Task: estimate the DFT (LDA) result for K2CdSe2O6 (space group #166).
Answer: volumetric mass density 4.397 g/cm3, nearest-neighbor distance averaged over all atoms 1.937 Å, a 5.622 Å, c-axis lattice parameter 18.40 Å and average distance from the K site to its 9 nearest neighbors 2.889 Å
Experimentally, K2CdSe2O6 (R-3m) has a = 5.697, c = 18.949 Å (298 K, diffraction).